First-principles data

Crystal & Symmetry & System & Functional & Remark & Result & observed \\
\hline
potassium nonachlorodimolybdate(III) & R3, rhombohedral & - & r²SCAN+U & - & theoretical density 2.68 g/cc; E_compound − E_competing phases 22 meV per atom & - \\
ZnMnAs & P2_1/m, monoclinic & - & r²SCAN & - & site magnetic moment (max.) 3.51 Bohr magnetons; Js 0.00 T; magnitude of the spin polarization at the Fermi level 0.0 %; E(lowest non-FM order) − E(FM) -48 meV per magnetic atom & - \\
Hg2NbTi3C2 & P3m1, trigonal & - & r²SCAN & - & magnetization M 0.00 μB/atom & - \\
W3P2 & P-4m2, tetragonal & - & r²SCAN & - & theoretical density 13.78 g/cc; E_compound − E_competing phases 227 meV per atom; cohesive energy 6.25 eV/atom; Fermi-level density of states 0.37 per eV per atom & - \\
Ag2SiSe3 & Cc, monoclinic & - & HSEsol & - & calculated band gap 2.01 eV & - \\
SnMgAsP & Pna2_1, orthorhombic & - & HSE & - & calculated smallest valence-to-conduction band separation at the same k-point 1.80 eV & - \\
perovskite KNiF3 & Pm-3m & - & HSE & - & decrease in HSE06 Eg on switching to the FM configuration 0.96 eV; HSE06 energy gap of the FM spin configuration 5.24 eV & - \\
Al2Fe3Ge & P6/mmm, hexagonal & - & r²SCAN & the magnetic order is undecided & magnetization M 0.94 μB/atom & - \\
NbSe2Br2 & C2/m & - & DD-r²SCANH with spin-orbit coupling & - & excess of the smallest direct bandgap over the fundamental bandgap at the DD-r2SCANH level 0.06 eV & - \\
H2SBr2 & Imm2, orthorhombic & - & r²SCAN+rVV10 & - & formation energy -0.14 eV/atom & - \\
RbAgC2 & P-6m2 & start: r²SCAN & G0W0 from r²SCAN & - & minimum direct gap from r²SCAN-based G₀W₀ 5.21 eV; ΔEg (direct minus fundamental, G0W0 from r²SCAN) 0.04 eV & - \\
Ir3LuB & Pm-3m, cubic & - & r²SCAN & - & theoretical density 17.46 g/cc; E_compound − E_competing phases 29 meV per atom; Fermi-level density of states 0.45 per eV per atom & - \\
sodium tetrathiovanadate & I-43m, cubic & - & HSE & - & calculated smallest valence-to-conduction band separation at the same k-point 1.98 eV & Na3VS4 (P-421c): optical gap = 2.1 eV (roughly, at an unstated temperature, by diffuse reflectance, on a powder) \\
Nb7Li2O11 & P-3m1, trigonal & - & r²SCAN & - & magnetization M 0.00 μB/atom & - \\
KCrO2 & I-42d & - & r²SCAN & - & mean atomic volume 15.0 Å³ per atom & KCrO2 (R-3m): volume = 11.97 Å³/atom (diffraction) \\
WTaCr2O8 & Cmmm, orthorhombic & - & r²SCAN & - & magnetization M 0.00 μB/atom & - \\
CuPt4Co3 & P4/mmm, tetragonal & - & r²SCAN & - & magnetization M 0.95 μB/atom & - \\
Fe2MnBa3O9 & R3m, rhombohedral & - & r²SCAN & - & site magnetic moment (max.) 3.56 Bohr magnetons; Js 0.30 T; E(lowest non-FM order) − E(FM) -41 meV per magnetic atom & - \\
V2F5 & C2/c, monoclinic & - & r²SCAN+U & - & theoretical density 3.86 g/cc; E_compound − E_competing phases 26 meV per atom; Fermi-level density of states 0.44 per eV per atom & - \\
ScPtBe & Pnma & no spin & r²SCAN & - & formation energy -0.97 eV/atom & - \\
Ni4FeZr & F-43m, cubic & - & r²SCAN & - & site magnetic moment (max.) 3.25 Bohr magnetons; Js 0.65 T; magnitude of the spin polarization at the Fermi level 32 %; E(lowest non-FM order) − E(FM) 134.7 meV per magnetic atom & - \\
MnBa3SbF5 & P4/nmm, tetragonal & - & r²SCAN+U & - & site magnetic moment (max.) 4.40 Bohr magnetons; Js 0.00 T; E(lowest non-FM order) − E(FM) -227 meV per magnetic atom & - \\
BiLi2Rb & Fm-3m, cubic & - & r²SCAN+rVV10 & - & theoretical density 4.86 g/cc; E_compound − E_competing phases 118 meV per atom; cohesive energy 2.13 eV/atom & - \\
CaSrNCl & P2_1/m, monoclinic & - & r²SCAN+rVV10 & - & mean atomic volume 20.7 Å³ per atom & - \\
TlNa4I5 & I4/m, tetragonal & - & r²SCAN+rVV10 & - & formation energy -1.30 eV/atom & - \\
LaYCo6Ni4 & P6/mmm & - & r²SCAN & - & site magnetic moment (max.) 1.86 Bohr magnetons; Js 0.78 T; magnitude of the spin polarization at the Fermi level 71 %; E(lowest non-FM order) − E(FM) 6 meV per magnetic atom & - \\
SnAlSrH & P3m1, trigonal & - & HSE06 with spin-orbit coupling & - & minimum direct gap minus fundamental gap from HSE06 with spin-orbit coupling 0.77 eV; HSE06 band gap reduction due to spin-orbit coupling 0.15 eV & - \\
V2SrBa2O8 & C2/m, monoclinic & - & r²SCAN & - & mean atomic volume 18.4 Å³ per atom & - \\
LiScGe2O6 & R3 & - & HSE & - & calculated band gap 4.87 eV & - \\
TiCrSr2O6 & P4/mbm, tetragonal & - & r²SCAN & - & theoretical density 5.36 g/cc; cohesive energy 5.94 eV/atom & - \\
RbGeF3 & R3c & - & HSE & - & calculated band gap 5.71 eV & - \\
indium(III) antimonide & P4/mmm, tetragonal & - & r²SCAN & - & theoretical density 6.74 g/cc; cohesive energy 2.54 eV/atom; Fermi-level density of states 0.42 per eV per atom & InSb (zincblende, F-43m): density = 5780 kg/m³ (298 K), cohesive energy = 2.8 eV per atom \\